First-principles data

compound	space group	functional	average volume per atom [Å³ per atom]	measured
Al$_4$CO$_4$	Cmc2$_1$	r2SCAN+rVV10	12.3	volume = 12.46 Å³/atom (diffraction)
CsSb2S4	P-1	r2SCAN+rVV10	28.2	-